First-principles data

rhombohedral S (space group R-3) / revPBE (remark: it relaxed far from the starting structure) / calculated minimum direct band gap: 2.77 eV
Cu2BaGeS4 (space group No. 152) / revPBE+D3 / calculated minimum direct band gap: 1.23 eV [experiment: band gap 2.49 eV (UV-vis diffuse reflectance)]
scheelite-type GdLiF4 / B3LYP / calculated minimum direct band gap: 9.62 eV
Bi12TiO20 (space group I23) / MS2 / calculated minimum direct band gap: 2.85 eV
ScGdS3 (space group No. 62) / HSE06 / calculated minimum direct band gap: 2.91 eV [experiment: band gap 2.1 eV (optical band gap)]
zinc-blende CuCl, r2SCAN-optimized structure / HISS / calculated minimum direct band gap: 3.12 eV [experiment: band gap 3.4 eV]
Ba6Al4B14O33 (space group No. 2), r2SCAN-optimized structure / HSE06 / calculated minimum direct band gap: 6.29 eV
sulvanite Cu3NbSe4 (space group P-43m), on the r2SCAN structure / DD-r2SCANH with spin-orbit coupling / calculated minimum direct band gap: 2.88 eV [experiment: smallest direct gap 2.45 eV (powder, optical absorption)]
jeppeite (Ti6K2O13) (space group No. 12), r2SCAN-optimized structure / LC-ωPBE / calculated minimum direct band gap: 10.00 eV [experiment: band gap 3.5 eV (powder)]
KSbSe2 (space group No. 2), at the r2SCAN+rVV10 geometry / r2SCANh / calculated minimum direct band gap: 2.22 eV
2H-SnS2 / HSE06+D3 / calculated minimum direct band gap: 2.84 eV [experiment: smallest direct gap 2.88 eV (CdI2 type, single crystal, forbidden direct transitions, optical absorption)]
orthorhombic LaInO3 (space group Pnma) / HSEsol / calculated minimum direct band gap: 4.43 eV